- BiInSb2S6 (space group Cm, #8): HSE06+D3(BJ) computed band gap 1.28 eV
- Mg2Zn4Se3Te3 (space group P3m1, #156), with the lattice vectors of Cd2Zn4Se3Te3: HSE06 computed band gap 1.55 eV
- NaAlSe2 (space group R-3m, #166): CAM-B3LYP computed band gap 5.26 eV
- Cs2Ni2CoS4 (space group Fmmm): r2SCAN+rVV10 computed band gap 0.64 eV
- D019 Ni3In, +4.5% equibiaxial strain in (11-20), other strain components zero: HISS computed band gap 0.00 eV; vs experiment: unstrained Ni3In (P63/mmc): band gap = 0 eV (a metal, no gap)
- Y3PtZn2 (space group P4/mmm, #123): HSE06 computed band gap 0.00 eV
- Ba2SeTe (space group R-3m), on the lattice of Pb2SeTe: PBEsol computed band gap 0.93 eV
- BaCu2S2 (space group I41/amd, #141): HSE06 computed band gap 2.78 eV; vs experiment: BaCu2S2 (phase not stated): band gap = 2.3 eV